Simulation summary

The (101) face of tetragonal Co$_2$NiSi$_6$ [I4/mmm, tetragonal] (11.1 Å film) was studied in PBE, where its work function Φ equals 4.87 eV.

GeSiC2 [I-42d] was studied in HSE06@PBE, where its calculated minimum vertical band gap equals 2.389 eV.

Within PBEsol, H$_\text{i}^{0}$ in monoclinic NbO$_5$Ta [Pm, monoclinic] (28-atom cell, from the pure elements) (remark: doubtful: it includes the strain energy of another functional's geometry) is found to have a formation energy E$_f$ of 2.31 eV.

Within PBEsol, the (110) face of cubic Fe$_3$Sn [Fm-3m, cubic] (4.2 Å film) is found to have a mean NN distance of 2.467 Å, a slab thickness between the outermost nuclei of 2.880 Å and a closest atom–atom distance of 2.383 Å.

Within LDA, Cd$_\text{Sr}$ in calcite-type CO$_3$Sr [R-3c, rhombohedral] (1 in 8) (remark: doubtful: it includes the strain energy of another functional's geometry) is found to have a substitutional energy of 4.93 eV.

The (010) face of monoclinic O$_2$Zr [P2$_1$/c, monoclinic] (10.5 Å film) was studied in HSE06@PBE, where its calculated minimum vertical band gap equals 3.514 eV. Experimentally, bulk O2Zr (monoclinic, P21/c) has a smallest direct gap of 5.3 eV (electron energy loss spectroscopy).

Within r2SCAN, fluorite-type NiSi$_2$ is found to have a volume per atom of 13.0 A^3/atom. In experiments on it, the volume is 13.17 Å³/atom (diffraction).

Pb$_\text{In}$ in a sheet of InSe (1 in 18) was studied in LDA, where its work function Φ equals 5.09 eV.

Within PBE, Sr$_\text{Ba}$ in hexagonal AgBaBi [P6$_3$/mmc, hexagonal] (1 in 8) (remark: doubtful: it includes the strain energy of another functional's geometry) is found to have a substitutional energy of 0.24 eV.

Within PBE, the (100) face of orthorhombic AlAsNi$_2$ [Pmn2$_1$, orthorhombic] (7.0 Å film) is found to have a mean NN distance of 2.338 Å, a slab thickness between the outermost nuclei of 5.611 Å and a closest atom–atom distance of 2.310 Å.

Within WC, the (001) face of tetragonal CuNi [P4/nmm, tetragonal] (7.0 Å film) is found to have a total magnetic moment per atom of 0.20 μB/atom.

trigonal AsGa$_3$PSb [P3m1, trigonal] was studied in LDA, where its DOS within ~0.2 eV of E$_F$ equals 0.030 states/eV per atom, its G$_{VRH}$ equals 40.99 GPa, its isotropic Young's modulus in the Voigt–Reuss–Hill (VRH) scheme equals 103.0 GPa, its elastic stiffness c11 equals 129.3 GPa, its elastic stiffness c12 equals 43.46 GPa and its elastic stiffness c13 equals 35.14 GPa.

The (010) face of monoclinic Cu$_5$Ni [C2/m, monoclinic] (15.1 Å film) was studied in PBE, where its DOS within ~0.2 eV of E$_F$ equals 0.454 states/eV per atom.

Within LDA, the (11-20) face of WC-type MoP (4.8 Å film) is found to have a work function Φ of 4.99 eV.

Within PET-OMat-S (machine-learned potential), the (100) face of tetragonal ordered Sn$_{0.5}$Ge$_{1.5}$Pb [I-4m2, tetragonal] (9.0 Å film) is found to have a surface energy of 0.51 J m⁻².

Within PBE, a two-dimensional (2D) nanosheet of monoclinic HfS$_2$Te [P2$_1$/m, monoclinic] (2 layers) is found to have a work function Φ of 4.73 eV.

Within PBE, Sb$_\text{As}$ (site 2 of 2) in monoclinic ordered InP$_{0.6}$As$_{0.4}$ [Cm, monoclinic] (1 in 6) (remark: doubtful: it includes the strain energy of another functional's geometry) is found to have a substitutional energy of 0.45 eV.

The (110) face of rock-salt PbSe [Fm-3m, cubic] (4.4 Å film) was studied in PBE, where its electron affinity χ equals 3.26 eV. Experimentally, PbSe (Fm-3m) has an electron affinity of 4.2 eV.

Within r2SCAN, the (10-11) surface of TiCo6Ge6 [P6/mmm] (11.4 Å film) is found to have a calculated bandgap of 0.00 eV.

A two-dimensional (2D) nanosheet of monoclinic ordered Sn$_{0.5}$Ge$_{0.5}$S$_2$ [P2/m, monoclinic] (2 layers) was studied in PBE+D3(BJ), where its electron affinity χ equals 5.58 eV.

The (010) surface of Ge2SeTe [Cm] (8.1 Å film) was studied in HSE06, where its calculated minimum vertical band gap equals 1.445 eV.

Within PBEsol, rhombohedral Cu$_3$S$_3$SeTa [R3m, rhombohedral] is found to have an electron effective mass m* of 1.20 m₀.

Ga2AlPSb2 [P3m1] was studied in PBE, where its lattice parameter a equals 4.245 Å and its cell parameter along the c axis equals 10.38 Å.

monoclinic O$_5$SbTa [Cc, monoclinic] was studied in PBE, where its D$_{calc}$ equals 7.415 g cm⁻³, its mean NN distance equals 1.943 Å, its lattice parameter a equals 13.07 Å, its unit-cell parameter b equals 4.882 Å, its cell parameter along the c axis equals 5.515 Å and its angle β between the conventional lattice vectors a and c equals 103.1 degrees.

Within PBEsol, orthorhombic Ag$_5$CuSn$_2$ [Pmm2, orthorhombic] is found to have a DOS within ~0.4 eV of E$_F$ of 0.265 states/eV per atom.

Within HSE06@PBE, the (100) face of tetragonal BiCaFZn [P4/nmm, tetragonal] (8.4 Å film) is found to have an electron affinity χ of 2.37 eV.

Si$_\text{Zn}^{0}$ in monoclinic O$_6$Sc$_2$SiZn [P2$_1$/c, monoclinic] (40-atom cell) was studied in PBEsol, where its average outward movement of the atoms coordinating the defect site equals -0.242 Å and its largest host-atom relaxation distance equals 0.289 Å.

Within r2SCAN+D3(BJ), a two-dimensional (2D) nanosheet of monoclinic PtS$_2$Se$_2$Sn [P2/m, monoclinic] (1 layer) is found to have a mean NN distance of 2.465 Å, a vertical height h between the lowest and highest atoms of 2.886 Å, a lattice parameter a of 3.676 Å and a unit-cell parameter b of 6.355 Å.

A neutral Si vacancy in CsCl-type SiRu [Pm-3m] (32-atom cell) was studied in PBEsol, where its average outward movement of the atoms coordinating the defect site equals 0.052 Å and its largest host-atom relaxation distance equals 0.083 Å.

Within HSE06@PBE, a two-dimensional (2D) nanosheet of trigonal ordered GaSe$_{0.5}$S$_{0.5}$ [P3m1, trigonal] (3 layers) is found to have a calculated bandgap of 2.12 eV.

trigonal As$_2$In$_6$P$_3$Sb [P3m1, trigonal] was studied in LDA (remark: doubtful: the cell and its end members may not have kept one structure), where its enthalpy of mixing ΔH$_{mix}$ from the P3m1 end members In$_3$P$_2$As and In$_3$Sb$_2$As equals 17.45 meV/atom.

Within PBEsol, Cu$_\text{Fe}$ in tetragonal FePb$_4$Pd [I422, tetragonal] (25% Cu) is found to have a DOS within ~0.4 eV of E$_F$ of 0.656 states/eV per atom, a DOS spin polarization near E$_F$ of -36.48 %, a total magnetic moment per cell of 7.389 Bohr magnetons and a maximum spin magnetic moment on a single atom of 2.600 Bohr magnetons.